Simulation summary

Mn5O8 [P4_332] by r²SCAN+U => bulk modulus K 147 GPa
O12Ti7Y [C2/c] by r²SCAN+U => bulk modulus K 183 GPa
GaMn2Sb [P4/nmm] by DFT-r2SCAN => bulk modulus K 19 GPa
Mn5O8Zn3 [I-43m] by r²SCAN+U => bulk modulus K 129 GPa
AsBaRb [F-43m] by DFT-r2SCAN => bulk modulus K 22 GPa
CsO12W4 [Im-3m] by DFT-r2SCAN => bulk modulus K 240 GPa
Cs3RbCaCr3Br6Cl6 [R-3] by r²SCAN+rVV10 => bulk modulus K 33 GPa
F6FeMo [P2/m] by r²SCAN+U => bulk modulus K 34 GPa
O5SnV2 [C2/c] by r²SCAN+U => bulk modulus K 199 GPa
Hf2V3MnH2 [C2/m] by DFT-r2SCAN => bulk modulus K 133 GPa
CsCuFe2SSe3 [Pc] by DFT-r2SCAN => bulk modulus K 21 GPa
GeMnRuTi [I-4m2] by DFT-r2SCAN => bulk modulus K 169 GPa
Be3Li4O5 [C2] by DFT-r2SCAN => bulk modulus K 126 GPa
AlMnSi2 [Cmcm] by DFT-r2SCAN => bulk modulus K 163 GPa
Fe22O40Zn7 [Cm] by r²SCAN+U => bulk modulus K 172 GPa
Al8Fe2Mn2Y [Fmmm] by DFT-r2SCAN => bulk modulus K 116 GPa
Ta4MnC5 [R-3m] by DFT-r2SCAN => bulk modulus K 289 GPa
CoNdSi [I4_1md] by DFT-r2SCAN => bulk modulus K 72 GPa
beta-Sn5Ti6 by DFT-r2SCAN => bulk modulus K 111 GPa
CuLiSe4SnSr [I-4] by r²SCAN+rVV10 => bulk modulus K 41 GPa
CCdN2 [R-3m] by DFT-r2SCAN => bulk modulus K 99 GPa
ordered Sc0.25Al0.75N [Pm-3m] by DFT-r2SCAN => bulk modulus K 250 GPa
CuO2Pd [Pmna] by r²SCAN+U+rVV10 => bulk modulus K 179 GPa
CaSn3Se4 [Pm-3m] by r²SCAN+rVV10 => bulk modulus K 55 GPa
Ge7LiTl [P-43m] by DFT-r2SCAN => bulk modulus K 56 GPa
Ni9Pt [P4/mmm] by DFT-r2SCAN => bulk modulus K 221 GPa
enargite-type Cu3PS4 by DFT-r2SCAN => bulk modulus K 88 GPa
HfTe2 [Fd-3m] by r²SCAN+rVV10 => bulk modulus K 36 GPa
VMo2GaB4 [Pmmm] by DFT-r2SCAN => bulk modulus K 260 GPa
Cs2NbS5V [Cm] by DFT-r2SCAN => bulk modulus K 26 GPa
ordered Zr0.5Ti0.5O2 [C2/m] by DFT-r2SCAN => bulk modulus K 176 GPa; vs measured: Zr0.5Ti0.5O2 (columbite-type (alpha-PbO2), disordered cations, Pbcn): bulk modulus 144 GPa (ceramic, 300 K, high-pressure x-ray diffraction)
F4FeLi2 [Pbam] by r²SCAN+U => bulk modulus K 72 GPa